{"formula": "Bi2SbGaTe6", "sg": "Cm", "case": "sheet, 1 layer", "xc": "DFT (LDA)", "remark": "doubtful: it includes the strain energy of another functional's geometry", "energy of formation [eV per atom]": -0.07}
{"formula": "CdHgSe2", "sg": "P3m1", "xc": "DFT (LDA)", "remark": "doubtful: it includes the strain energy of another functional's geometry", "energy of formation [eV per atom]": -0.32}
{"formula": "CoRu", "sg": "Cmcm", "xc": "r2SCAN+rVV10", "remark": "doubtful: it includes the strain energy of another functional's geometry", "energy of formation [eV per atom]": 0.29}
{"formula": "In5GaSbPAs4", "sg": "Pm", "xc": "MACE-MPA-0 (machine-learned potential)", "energy of formation [eV per atom]": -0.21}
{"formula": "ZnCdNi4O8", "sg": "F-43m", "xc": "DFT (LDA)", "energy of formation [eV per atom]": -1.20}
{"formula": "B2 TiRu", "sg": "Pm-3m", "xc": "DFT-PBE", "energy of formation [eV per atom]": -0.73, "lab value": "formation enthalpy -154 kJ/mol (by calorimetry)"}
{"formula": "Sr2Hf2Pb2Bi", "sg": "Cc", "xc": "AM05", "energy of formation [eV per atom]": -0.28}
{"formula": "Ge2SnSiO8", "sg": "P1", "xc": "MACE-MPA-0 (machine-learned potential)", "energy of formation [eV per atom]": -2.01}
{"formula": "TaWO4", "sg": "Cmmm", "xc": "DFT-PBEsol", "energy of formation [eV per atom]": -2.29}
{"formula": "IrNiSi2", "sg": "Pmc21", "xc": "SevenNet-0 (machine-learned potential)", "energy of formation [eV per atom]": -0.64}
{"formula": "Al3V3C4O4", "sg": "Pm", "xc": "DFT-PBE", "energy of formation [eV per atom]": -1.01}
{"formula": "BiSbN2F2", "sg": "C2/c", "case": "sheet, 1-layer-thick film", "xc": "DFT (LDA)", "remark": "doubtful: it includes the strain energy of another functional's geometry", "energy of formation [eV per atom]": -0.90}
{"formula": "Pd5PtGe3", "sg": "Amm2", "xc": "PET-OMat-S (machine-learned potential)", "energy of formation [eV per atom]": -0.52}
{"formula": "Al5InAs6", "sg": "Cm", "xc": "DFT-PBEsol", "energy of formation [eV per atom]": -0.39}
{"formula": "In3Al3Sb4As2", "sg": "Cm", "xc": "MACE-MPA-0+D3(BJ) (machine-learned potential)", "energy of formation [eV per atom]": -0.11}
{"formula": "HfZrCN", "sg": "P4/mmm", "xc": "DFT-PBE", "energy of formation [eV per atom]": -1.40}
{"formula": "GaAlTe2", "sg": "P3m1", "case": "sheet, 1-layer-thick film", "xc": "MS2", "remark": "doubtful: it includes the strain energy of another functional's geometry", "energy of formation [eV per atom]": -0.39}
{"formula": "NiAs-type CrTe", "sg": "P63/mmc", "xc": "DFT-PBE", "remark": "doubtful: it includes the strain energy of another functional's geometry", "energy of formation [eV per atom]": 0.00}
{"formula": "PdPtS2", "sg": "P2/m", "xc": "SCAN", "remark": "doubtful: it includes the strain energy of another functional's geometry", "energy of formation [eV per atom]": -0.54}
{"formula": "Ca2HfZrS6", "sg": "Pmc21", "xc": "DFT-r2SCAN", "remark": "doubtful: it includes the strain energy of another functional's geometry", "energy of formation [eV per atom]": -2.04}
{"formula": "MgCd2ZnTe4", "sg": "Cm", "xc": "PET-OMat-S (machine-learned potential)", "energy of formation [eV per atom]": -0.56}
{"formula": "Al2NP", "sg": "R-3m", "xc": "DFT-PBEsol", "energy of formation [eV per atom]": -0.52}
{"formula": "In3GaAl4", "sg": "Pm", "xc": "DFT-r2SCAN", "energy of formation [eV per atom]": 0.16}
{"formula": "GeSi2C2Sn", "sg": "P3m1", "xc": "PET-OMat-S (machine-learned potential)", "energy of formation [eV per atom]": 0.38}
{"formula": "α-FeSO4", "sg": "Cmcm", "xc": "DFT-PBE", "energy of formation [eV per atom]": -1.23, "lab value": "formation enthalpy -928.85 kJ/mol, or -1.6045 eV/atom (298 K)"}
{"formula": "ZrS2", "sg": "P63mc", "xc": "PET-OMAD-S (machine-learned potential)", "remark": "doubtful: it includes the strain energy of another functional's geometry", "energy of formation [eV per atom]": -1.59, "lab value": "ZrS2 (hexagonal, P-3m1): formation enthalpy -577.4 kJ/mol (298 K)"}
{"formula": "Al2In2GaAs5", "sg": "Pm", "xc": "SCAN", "remark": "doubtful: it includes the strain energy of another functional's geometry", "energy of formation [eV per atom]": -0.43}
{"formula": "Ga5P4As", "sg": "Cm", "xc": "PBE+D3", "remark": "doubtful: it includes the strain energy of another functional's geometry", "energy of formation [eV per atom]": -0.41}
{"formula": "rock-salt PbSe", "sg": "Fm-3m", "xc": "r2SCAN+SOC", "remark": "doubtful: it includes the strain energy of another functional's geometry", "energy of formation [eV per atom]": -0.63, "lab value": "formation enthalpy -102.9 kJ/mol (298 K)"}
{"formula": "Co3NiCu", "sg": "Imm2", "xc": "PET-OMat-S (machine-learned potential)", "energy of formation [eV per atom]": 0.06}
{"formula": "SnGe3O8", "sg": "C2", "xc": "PW91", "energy of formation [eV per atom]": -1.47}
{"formula": "wurtzite CdTe", "sg": "P63mc", "xc": "DFT-PBEsol", "energy of formation [eV per atom]": -0.38, "lab value": "CdTe (zincblende, F-43m): formation enthalpy -22.1 kcal/mol"}